formula & space group & case & method & remark & result & experimental value \\
\hline
Fe2RhCo & Cmmm & - & PW91 & - & net spin moment 2.09 μB/atom & - \\
rutile O2Ti & - & under biaxial strain of -1% in the (001) plane & DFT (r2SCAN) & - & V/N 10.3 Å³/atom & unstrained O2Ti (P42/mnm): volume 10.41 Å³/atom (diffraction) \\
wurtzite CdS & - & under biaxial strain of +2% in the (0001) plane & DFT (PBE) & - & lowest optical-branch frequency at the BZ center (negative for an imaginary mode) 47.64 cm-1 & - \\
SeZn & Fm-3m, no. 225 & - & PET-OMat-S (machine-learned potential) & - & B_0 78 GPa & SeZn (F-43m): bulk modulus 62.5 GPa \\
CaCl2-type Br2Ca & - & under biaxial strain of +1.2% in the (100) plane & DFT (PBEsol) & - & lowest optical-branch frequency at the BZ center (negative for an imaginary mode) 36.82 cm-1 & - \\
Hf3N7Zr4 & C2/m, no. 12 & under biaxial strain of +1% in the (100) plane & DFT (LDA) & - & electronic DOS in a window of about ±0.4 eV centered on the Fermi energy 0.305 states/eV per atom; energy difference ΔE with respect to the unstrained lattice 3.597 meV per atom; avg. in-plane stress (+ = tension) 4.962 GPa & - \\
HfO5W & I4mm, no. 107 & constrained to the TiWO5 lattice & DFT (LDA) & - & computed bandgap energy 1.41 eV & - \\
hcp Re & P63/mmc & -1.6% uniaxial strain along [1-100] & EAM (force field) & - & energy difference ΔE with respect to the unstrained lattice 5.161 meV per atom; uniaxial stress (tension positive) -6.943 GPa & - \\
S3SeZn4 & P3m1, no. 156 & uniaxial strain ∥ [0001]: -1% & DFT (LDA) & - & electron effective mass m* 0.15 m₀ & - \\
Mg4OSe3 & R3m, no. 160 & - & MACE-MPA-0 (machine-learned potential) & - & lowest optical-branch frequency at the BZ center (negative for an imaginary mode) -135.4 cm-1 & - \\
SnGeSe4 & P2/m & - & DFT (LDA) & doubtful & electronic DOS in a window of about ±0.2 eV centered on the Fermi energy 0.190 states/eV per atom & - \\
NiO4W & P2/c, no. 13 & AFM stacking of FM (001) layers & SCAN & - & net spin moment 0.00 μB/atom & - \\